| compound | space group | case | lab value | method | remark | theoretical Eg^dir [eV] |
|---|---|---|---|---|---|---|
| InGaO3 | R3c | +3% biaxial strain in the (11-20) plane | unstrained InGaO3 (β-Ga2O3 type, C2/m): band gap = 3.3 eV (approximate) | GLLB-SC | - | 2.957 |
| Sc2Ge2Te5 | P-3m1 | -0.5% biaxial strain in the (11-20) plane | - | DFT-HSE06 | - | 1.065 |
| Ge2SnTiO6 | P4/mmm | - | - | DFT-PBEsol | - | 1.832 |
| La4N2Te3 | Pnnm | - | - | r2SCAN+D3(BJ)-ATM | - | 0.965 |
| 4H-SiC | P6_3mc | +1.6% biaxial strain in the (0001) plane | unstrained SiC (3C, F-43m): smallest direct gap = 6.0 eV (298 K) | GW (G0W0@PBE) | - | 4.257 |
| ordered Ge0.375Si0.625 | Cm | -0.75% uniaxial strain along [100] | - | PBE0@PBE | - | 2.056 |
| Ga4TeSe2S | P3m1 | -4.5% biaxial strain in the (0001) plane, other dimensions held | - | DFT (LDA) | doubtful: the gap is so narrow that the bands may be crossed or inverted | 0.562 |
| cubic BaZrO3 | Pm-3m | started as R3m | smallest direct gap = 4.89 eV (cubic perovskite, UV-visible transmittance) | HSE06@PBE | - | 5.303 |
| ordered Na0.5Li0.5Cl | P4/mmm | -4.5% biaxial strain in the (001) plane, other dimensions held | - | B3LYP | - | 7.613 |
| ordered MnS0.5Te0.5 | P-6m2 | - | - | DFT-PBE | doubtful: the gap is so narrow that the bands may be crossed or inverted | 0.611 |
| Y2ScGaN4 | P2/m | on the lattice of Y2ScInN4 | - | DFT-PBE | - | 0.599 |
| TiSiC2 | P3m1 | +3.6% biaxial strain in the (0001) plane | - | DFT (LDA) | - | 1.256 |
| Ga2CS | R3m | +2% uniaxial strain along [0001], other dimensions held | - | HSE06@PBE | - | 1.959 |
| monoclinic BaBiO3 | C2/m | -1.2% biaxial strain in the (010) plane | - | DFT-PBE | - | 1.074 |
| Cd4SbB3O10 | Cm | - | - | HSE06@PBE | - | 4.047 |
| Ti2N2O | Cmc2_1 | - | - | B3LYP | - | 3.738 |
| Nb2MnCoSb2 | R3m | +3% uniaxial strain along [11-20] | - | DFT-PBE | - | 0.270 |
| PbS | - | sheet | - | PBE0@PBE | - | 2.734 |
| KGaGeO4 | P6_3 | on the lattice of KGaSiO4 | - | HSE06@PBE | - | 5.323 |
| AlCl3 | C2/m | - | - | GW (G0W0@PBE) | - | 7.968 |
| In2GaAlS6 | R3 | - | - | HSE06@PBE | - | 2.112 |
| YSc2In2N5 | R-3m | +2% uniaxial strain along [1-100], other dimensions held | - | DFT-PBEsol | - | 1.722 |
| ordered ZnS0.75Se0.25 | P3m1 | +1% uniaxial strain along [11-20] | - | HSE06@PBE | - | 2.686 |
| Sn2Ge3SiN8 | Cm | +2.4% uniaxial strain along [001] | - | PW91 | - | 0.902 |